Calculated properties

HSE12 run on NbRh3 in Pm-3m, -1.5% biaxial strain in the (110) plane finished: theoretical energy gap = 0.00 eV
GFN1-xTB (tight binding) run on B2NP in I-42d, +2% uniaxial strain along [100] finished: strain energy E_s = 4.302 meV atom⁻¹, uniaxial stress (tension positive) = 7.971 GPa
PET-OMAD-S (machine-learned potential) run on Ag2CdHfSe2Te2 in Fmm2 finished: lowest ω_opt(Γ) (< 0 if imaginary) = 25.61 1/cm
AM05 run on Sn5GeC4 in Imm2 finished: density of electronic states g(E) within roughly 0.4 eV on either side of the Fermi level = 0.141 states/eV per atom
r2SCAN+D3(BJ)-ATM run on SrAgSCl in P4/nmm, -1.2% uniaxial strain along [001] finished: lowest ω_opt(Γ) (< 0 if imaginary) = 41.98 1/cm, ε_∞ (isotropic average) = 5.124, isotropically averaged refractive index n(λ → ∞) = 2.264
HSE06 hybrid DFT run on rock salt gallium arsenide in Fm-3m finished: density of electronic states g(E) within roughly 0.2 eV on either side of the Fermi level = 0.448 states/eV per atom, avg. Fermi velocity v_F = 11.23 10⁵ m/s
r2SCAN+D4+SOC run on In2Ga5P3Sb4 in R3m (remark: doubtful: it includes the strain energy of another functional's geometry) finished: E_form = -0.27 eV atom⁻¹
Stillinger-Weber (force field) run on Hg7S3SeTe3 in R3m finished: K_0 = 51 GPa
MACE-MPA-0 (machine-learned potential) run on ZrRh3B in Pm-3m finished: lowest ω_opt(Γ) (< 0 if imaginary) = 119.8 1/cm
r2SCAN meta-GGA run on Al5NAs4 in R3m (remark: doubtful: the gap is so narrow that the bands may be inverted) finished: CBM effective mass = 0.14 m_0
r2SCAN+D3(BJ) run on MgZnSn2O6 in Imm2 finished: CBM effective mass = 0.31 m_0
r2SCAN meta-GGA run on Cs2BaCaZnSe4 in Cm, (010) plane strained biaxially by +3%, remaining dimensions unchanged finished: strain energy E_s = 6.974 meV atom⁻¹, average in-plane normal stress (+ tensile, − compressive) = 0.925 GPa
DFT (PBEsol) run on Cu4Zn2Si2Se5S3 in P1, shear strain of +6.75% between the [001] and [100] directions finished: lowest ω_opt(Γ) (< 0 if imaginary) = 51.21 1/cm
r2SCAN meta-GGA run on InSbO4 (indium antimonate) in C2/m finished: lowest ω_opt(Γ) (< 0 if imaginary) = 81.65 1/cm, ε_∞ (isotropic average) = 3.757, isotropically averaged refractive index n(λ → ∞) = 1.938
MACE-MPA-0 (machine-learned potential) run on KAgAcScSe4 in P2/m finished: E_form = -1.39 eV atom⁻¹
SevenNet-0 (machine-learned potential) run on LiMn2IO6 in R3 finished: volume per atom = 12.0 Å³/atom
DFT (PBEsol) run on NaLa2CsTe4 in P2/m finished: lowest ω_opt(Γ) (< 0 if imaginary) = 30.44 1/cm, ε_∞ (isotropic average) = 6.669, isotropically averaged refractive index n(λ → ∞) = 2.582
vdW-DF2 run on Mg2PbGeP2As2 in C2 finished: Debye temperature Θ_D from the average sound velocity = 260.2 K
DFT (PBEsol) run on Ni2Ga2Ge in P-3m1 (remark: without LO-TO splitting) finished: highest Γ-point phonon frequency = 262 1/cm
r2SCAN meta-GGA run on Ti4NiAg in Cmmm, fixed Ti4PdAg cell finished: density of electronic states g(E) within roughly 0.2 eV on either side of the Fermi level = 0.634 states/eV per atom
rVV10 run on ScBr3 (scandium bromide) in R-3 finished: E_form = -2.03 eV atom⁻¹; vs experiment: formation enthalpy = -749 kJ/mol, or -1.94 eV/atom (298 K)
r2SCAN meta-GGA run on TlGeSbCl6 in P312 finished: volume per atom = 32.0 Å³/atom
DFT (PBEsol) run on ScAuAg in I4mm, uniaxially strained by -1% along [110] finished: volume per atom = 17.8 Å³/atom
HSE06 hybrid DFT run on MoPt4 in I4/m, ε_biax = -1% in the (001) plane finished: volume per atom = 14.9 Å³/atom
HSE06 hybrid DFT run on AgCoP in F-43m finished: density of electronic states g(E) within roughly 0.2 eV on either side of the Fermi level = 0.389 states/eV per atom, spin polarization P close to the Fermi level = -10.85 %, largest local magnetic moment (spin contribution) = 2.022 μB
r2SCAN+rVV10 run on RuPdSi in F-43m finished: density of electronic states g(E) within roughly 0.2 eV on either side of the Fermi level = 0.643 states/eV per atom, avg. Fermi velocity v_F = 5.509 10⁵ m/s
DFT (PBEsol) run on ScTl2InCl6 in R3 finished: volume per atom = 30.5 Å³/atom
MACE-MPA-0 (machine-learned potential) run on Mn2FeCoAs8 in C2/m finished: E_form = -0.26 eV atom⁻¹
rev-vdW-DF2 run on CdI2-type silicon disulfide in P-3m1, uniaxially strained by +0.75% along [11-20] (remark: without LO-TO splitting) finished: highest Γ-point phonon frequency = 555 1/cm; vs experiment: unstrained SiS2 (bulk chain structure of edge-sharing tetrahedra, Ibam): highest zone-centre phonon = 630 cm⁻¹ (Raman)
HSE06+D3 run on YFCl2 in P6_3/mmc, fixed YFBr2 cell finished: average distance from each atom to its closest neighbor = 2.577 Å, Cl-site bond length averaged over the 6 nearest neighbours = 2.869 Å
PET-MAD-S 1.6 (machine-learned potential) run on TiZr2Al in I4/mmm finished: E_form = -0.23 eV atom⁻¹
DFT (PBEsol) run on ScHf2N2 in Immm finished: density of electronic states g(E) within roughly 0.2 eV on either side of the Fermi level = 0.487 states/eV per atom, Hill shear modulus = 114.9 GPa, polycrystalline Young's modulus (Hill) = 283.9 GPa, ħω_p (directional average) = 4.486 eV, mean ρ_0 × λ over crystal directions = 12.62 10⁻¹⁶ Ω m², Poisson's ratio ν_H in the Hill approximation = 0.235